| Formula | Symmetry | Case | Theory | Remark | Cell volume per atom [Å^3/atom] | experimental value |
|---|---|---|---|---|---|---|
| B3P2Sb | Imm2, #44 | external pressure of 2 GPa | r²SCAN | - | 13.3 | - |
| Au4Ni | I4/m, #87 | - | HISS | - | 16.1 | - |
| SiTaZr | P4/nmm, #129 | - | PBEsol | - | 17.8 | - |
| BeCdSn2Sb4 | I-4 | - | r²SCAN | - | 31.4 | - |
| Pb5SiSn2 | P3m1, #156 | - | PET-OMat-S (machine-learned potential) | - | 38.4 | - |
| NbInO2 | R-3m | - | HSE06 | - | 14.3 | - |
| Pb3Zn3Te4Se2 | P1 | - | r2SCAN+rVV10 | - | 32.4 | - |
| Ba2O5W | Pnma, #62 | +1% uniaxial deformation along [001] | r²SCAN | - | 15.4 | - |
| Zr4PdAu | P4/mmm | - | BEEF-vdW | - | 21.0 | - |
| Ruddlesden-Popper Ba2SnO4 | I4/mmm | - | PET-OMAD-S (machine-learned potential) | - | 16.3 | volume = 16.17 Å³/atom (diffraction) |
| Ag3Mn3O4 | R-3m, #166 | - | PET-OMat-S (machine-learned potential) | not the ground state | 18.6 | - |
| C2GeSc6Si | Fm-3m, #225 | (001)-plane biaxial strain: +1.6% | SevenNet-0 (machine-learned potential) | - | 17.5 | - |
| HfZr3Ru4Sb4 | P-43m | - | PET-MAD-S 1.6 (machine-learned potential) | - | 21.0 | - |
| CaCs2H6Sr | Fm-3m, #225 | - | PET-MAD-S 1.6 (machine-learned potential) | - | 21.2 | - |
| RbLiZnO2 | I-4m2 | - | rMS-RPBEl | - | 15.1 | - |
| As3GaIn3N | P3m1, #156 | - | HSE06 | - | 23.6 | - |